First-principles data

| Compound | Symmetry | Case | Method | Remark | Result | experiment |
|---|---|---|---|---|---|---|
| Pt2GeSi | P21/m | +1.5% biaxial strain in the (010) plane, other dimensions held | RPBE | - | density of states within about 0.2 eV of the Fermi level 0.281 states/eV per atom | - |
| GeWO5 | I4mm | at 20 GPa | HSE06 | - | theoretical band gap 3.45 eV | - |
| ilmenite-type MnNiO3 | - | - | PBE | - | theoretical band gap 0.87 eV | MnNiO3 (rhombohedral, R-3): band gap = 2.2 eV (nanostructure, UV-visible absorption) |
| θ-TaN | P-6m2 | - | optB88-vdW | - | lowest optical phonon at the zone centre (negative if imaginary) 513.0 cm⁻¹ | - |
| Si2CGe | P-4m2 | -1% biaxial strain in the (001) plane | LDA (VWN) | - | theoretical band gap 0.00 eV | - |
| TiPtNi2Si4 | Pm | +1.5% uniaxial strain along [001], other dimensions held | PBEsol | - | theoretical band gap 0.00 eV | - |
| CuInSn | Amm2 | - | PET-OMat-S (machine-learned potential) | - | formation energy 0.06 eV/atom | - |
| beta-tin Si | I41/amd | - | LAK | - | volume 14.9 Å³/atom | Si (Fd-3m): volume = 20.02 Å³/atom (298 K, diffraction) |
| wurtzite AlP | P63mc | - | r²SCAN+D4 | - | volume 20.3 Å³/atom | - |
| NiAs2 | C2/c | - | LDA | - | shear modulus (Hill average) 54.49 GPa; Young's modulus (Hill average) 138.1 GPa; Poisson's ratio (Hill average) 0.267; longitudinal speed of sound in a polycrystal 4.967 km/s; transverse speed of sound in a polycrystal 2.800 km/s | - |
| RbLaF4 | R-3m | +1.6% biaxial strain in the (0001) plane | GW (G0W0@PBE) | doubtful | theoretical band gap 13.74 eV | - |
| InGaSe3 | - | 2D form | r2SCAN | - | mean in-plane Young's modulus of the sheet 78.51 N/m | - |
| Zr2Co2In | P4/mbm | - | PBEsol | - | density of states within about 0.2 eV of the Fermi level 0.930 states/eV per atom | - |
| YInN2 | R-3m | - | PBEsol | - | theoretical smallest direct gap 1.913 eV | - |
| In2Sb2S3Te3 | - | sheet | SCAN | doubtful | electron affinity 4.82 eV | - |
| InGaP2 | P-4m2 | on the lattice of InGaAs2 | PBEsol | - | theoretical smallest direct gap 0.238 eV | unstrained Ga0.5In0.5P (alloy, F-43m): band gap = 1.9 eV (298 K, direct, random alloy (disordered Ga/In)) |
| PtBi | Pm-3m | - | PBEsol | - | density of states within about 0.2 eV of the Fermi level 0.418 states/eV per atom; energy relative to the P63/mmc structure 235.0 meV/atom | - |
| NaCrSe2 | R-3m | - | LDA | - | largest spin moment on one atom 2.952 μB | ordered moment = 2.36 μB (for Cr, powder neutron diffraction) |
| B1 MgO | - | - | PBE+D3(BJ) | - | volume 9.3 Å³/atom | volume = 9.35 Å³/atom (300 K, diffraction) |
| Cs2KLiCl4 | P4mm | - | HSE06 | - | theoretical band gap 5.17 eV | - |
| SrZrFe4 | F-43m | at 16 GPa | r2SCAN | - | net magnetic moment 1.23 μB/atom | - |
| Co3N | P6322 | - | SevenNet-l3i5 (machine-learned potential) | - | volume 9.9 Å³/atom | - |
| Cd2ZnS2Se | Imm2 | -3.6% uniaxial strain along [010] | PBEsol | - | energy relative to the unstrained cell 6.259 meV/atom; uniaxial stress, positive in tension -2.228 GPa | - |
| Pb3MgO4 | P4/mmm | - | PBEsol | doubtful | lattice constant c 11.16 Å | - |